DFT results

Within r2SCAN, the Ba₂BiO (100) surface (I4/mcm) (remark: on (100), N next to Ba, H to O) is found to have an energy of dissociatively adsorbed NH₃ with adjacent fragments, using the r²SCAN functional of -0.54 eV.

Within HSE06, CuVO₃ (C2/m) is found to have a mean atomic volume of 14.2 Å3/atom.

Within PBEsol, K2MgAlGe2 (P-4m2) is found to have a shear modulus of elasticity of 17 GPa and a Young's modulus (Y) of 41 GPa.

When BaSrTa2O4N2 (alloy, Pm-3m) is measured, the band gap is 1.95 eV (diffuse reflectance). Within HSE06, BaSrTa₂O₄N₂ (Cmc2₁) is found to have a theoretical smallest direct gap of 1.77 eV and a theoretical electronic band gap Eg with SOC included of 1.74 eV.

The (010) surface of Zn2InAsTe2 (Imm2) was studied in r²SCAN+rVV10, where its ionization potential equals 5.22 eV.

Experimentally, HoAl2 (Fd-3m) has a density of 6.095 g/cm³ (X-ray density). HoAl₂ (Fd3̄m) was studied in r2SCAN, where its D_calc equals 6.12 g/cc, its energy above the lowest-energy combination of other phases equals -94 meV atom⁻¹ and its total density of states (TDOS) at EF equals 0.66 per eV per atom.

Within r2SCAN, the (10-10) surface of Cu2TiO3 (P63/mmc) is found to have an ionization potential of 5.52 eV.

In experiments on LaNbO4 (C2/c), the optical gap is 4.35 eV (from a fit that allows for excitons, at an unstated temperature, by diffuse reflectance, on a powder). lanthanum niobate (Cmc2₁) was studied in DD-r²SCANH with spin-orbit coupling, where its theoretical bandgap energy equals 5.07 eV.

thallium indium diselenide (R3̄m) was studied in r²SCAN+rVV10, where its shear modulus of elasticity equals 23 GPa and its Young's modulus (Y) equals 59 GPa.

Within r2SCAN, BaW₄B₄ (C2/m) is found to have a D_calc of 10.00 g/cc, an energy above the lowest-energy combination of other phases of 184 meV atom⁻¹ and an E_coh of 6.67 eV/atom.

Hf₆SbN₂ (C222₁) was studied in r2SCAN, where its D_calc equals 12.89 g/cc, its E_coh equals 6.65 eV/atom and its total density of states (TDOS) at EF equals 0.293 per eV per atom.

Al₅Rh₃O₁₂ (R3) was studied in HSE06, where its theoretical bandgap energy equals 3.82 eV.